Calculated properties

1. Sn$_{2}$AgAu$_{3}$ [Cmcm, orthorhombic]: PET-MAD-S 1.6 (machine-learned potential) (remark: without LO-TO splitting) top zone-centre optical mode 172 cm⁻¹
2. AgRuZrSc [P4mm, tetragonal], neutral $\mathrm{Sc_{Zr}}$, 32-atom cell, from the pure elements: HSE (remark: doubtful: it includes the strain energy of another functional's geometry) formation energy -0.6 eV
3. Sc4CSn2 [I4/mmm], (001) surface, 22.2 Å film: DFT-LDA work function 3.9 eV
4. Sn$_{2}$TaTi$_{3}$ [P$\bar{3}$m1, trigonal], neutral $\mathrm{Sn_{Ta}}$, 54-atom cell: TASK density of states N(E) averaged over approximately E$_{F}$ ± 0.4 eV 0.715 states/eV per atom
5. HfZrRuCo [F-43m], (110) surface, 4.5 Å film: GGA-PBEsol surface energy σ 1.9 J m⁻²
6. Hf3Si2 [P4/mbm], Be substituting for Si, 1 in 12: PET-OMat-S (machine-learned potential) energy of substitution 1.7 eV
7. Fe3Co2Ni2 [R3m]: GGA-PBEsol volume per atom 11 Å3/atom
8. Sn3Br2I4 [P-3m1]: r²SCAN (remark: doubtful: it includes the strain energy of another functional's geometry) formation enthalpy -0.8 eV atom⁻¹
9. TaNb2N3 [P-3m1], P substituting for N (site 4 of 4), 1 in 24: OFR2 density of states N(E) averaged over approximately E$_{F}$ ± 0.4 eV 0.217 states/eV per atom
10. Al$_{3}$NiPt$_{2}$Ti$_{3}$ [P$\bar{6}$2m, hexagonal]: BLYP formation enthalpy -0.8 eV atom⁻¹
11. (11$\bar{2}$0) TlHgCsCl$_{6}$ surface [P312, trigonal], 3.4 Å film: r²SCAN E$_{vac}$ − E$_{CBM}$ 4.2 eV
12. CdZn4S5 [Cm], neutral Cd interstitial, 30-atom cell: HSE largest host-atom relaxation distance 1.707 Å
13. (11$\bar{2}$0) lithium niobate-type TiMgO$_{3}$ surface, 10.1 Å film: vdW-DF3-opt1 (remark: doubtful: it includes the strain energy of another functional's geometry) surface energy σ 1.6 J m⁻²
14. GdAlO3 [Imma], neutral O vacancy (5-fold site), 40-atom cell, from the pure elements: MACE-MPA-0 (machine-learned potential) formation energy 6.2 eV
15. Pt$_{9}$TiHf$_{2}$ [P4/mmm, tetragonal], neutral $\mathrm{Pt_{Hf}}$, 48-atom cell: r²SCAN density of states N(E) averaged over approximately E$_{F}$ ± 0.4 eV 0.394 states/eV per atom
16. ordered La$_{2}$Cu$_{4}$GeSb$_{0.5}$P$_{2.5}$ [Fmm2, orthorhombic]: r²SCAN volume per atom 18 Å3/atom
17. FeCu8 [I4/mmm], (110) surface, 10.7 Å film: GGA-PBEsol (remark: not the ground state) computed energy gap 0.0 eV
18. Co$_{2}$FeTaAs$_{2}$ [Pmc2$_{1}$, orthorhombic]: GGA-PBEsol formation enthalpy -0.3 eV atom⁻¹
19. In$_{3}$YTe$_{4}$ [R$\bar{3}$m, rhombohedral], neutral $\mathrm{In_{i}}$, 32-atom cell: DFT-LDA density of states N(E) averaged over approximately E$_{F}$ ± 0.4 eV 0.337 states/eV per atom
20. Pd$_{2}$Sc$_{2}$Ge [C2/c, monoclinic]: r²SCAN computed energy gap 0.0 eV
21. In$_{5}$Zn$_{2}$ZrHf$_{3}$ [Pm, monoclinic]: GGA-PBEsol density of states N(E) averaged over approximately E$_{F}$ ± 0.4 eV 0.446 states/eV per atom, Hill-averaged shear modulus G$_{H}$ 59.06 GPa, Young's modulus (Voigt–Reuss–Hill average) 148.7 GPa, highest zone-center phonon frequency of the computed cell 213.0 cm⁻¹, Zr$_{4}$Zn$_{2}$In$_{5}$–Hf$_{4}$Zn$_{2}$In$_{5}$ mixing energy (P2/m endmembers as reference) 2.349 meV per atom, Voigt-Reuss-Hill Poisson ratio ν$_{VRH}$ 0.259
22. (0 0 1) Sn$_{4}$Ag$_{3}$ surface [C2/m, monoclinic], 16.6 Å film: HSE12s (remark: doubtful: it includes the strain energy of another functional's geometry) surface energy σ 0.6 J m⁻²
23. (0 1 0) GaNi$_{2}$La$_{2}$ surface [C2/c, monoclinic], 5.5 Å film: HSE work function 2.6 eV
24. Ta$_{2}$SrO$_{6}$ [P$\bar{3}$1m, trigonal]: DFT-LDA volume per atom 14 Å3/atom; vs observed: Ta2SrO6 (Pnma): volume 13.12 Å³/atom (diffraction)
25. Cr2RhN [P-6m2], neutral Rh vacancy, 36-atom cell, from the pure elements: r²SCAN+rVV10 formation energy 3.4 eV
26. (11$\bar{2}$0) LuCsTe$_{2}$ surface [R$\bar{3}$m, rhombohedral], 6.6 Å film: GGA-PBEsol E$_{vac}$ − E$_{CBM}$ 2.8 eV
27. BiTaO4 [P-1], Ru substituting for Ta (site 1 of 2), 1 in 4: r²SCAN computed largest energy gap near the Fermi level 0.945 eV, computed energy separation between the highest filled and lowest empty states 0.945 eV; vs observed: undoped BiTaO4 (P-1): band gap 2.77 eV (powder, UV-visible diffuse reflectance)
28. PdNa$_{2}$Cl$_{6}$ [R$\bar{3}$, rhombohedral], atomically thin sheet, 1 layer: rVV10 formation enthalpy -1.2 eV atom⁻¹
29. (1 0 0) AlZnFe$_{2}$ surface [I$\bar{4}$m2, tetragonal], 5.4 Å film: r²SCAN+rVV10 surface energy σ 2.2 J m⁻²
30. Ga$_{4}$NP$_{2}$As [Cm, monoclinic], $\mathrm{C_{N}}$, 1 in 4: PBEsol+D3(BJ) (remark: doubtful: it includes the strain energy of another functional's geometry) energy of substitution 2.0 eV
31. (1 0 0) orthorhombic CrB surface, 8.7 Å film: HSE density of states N(E) averaged over approximately E$_{F}$ ± 0.2 eV 0.476 states/eV per atom
32. Al$_{8}$HfSc$_{3}$ [Cm, monoclinic], neutral $\mathrm{Va_{Al}}$ (site 2 of 4), 36-atom cell: BLYP density of states N(E) averaged over approximately E$_{F}$ ± 0.4 eV 0.607 states/eV per atom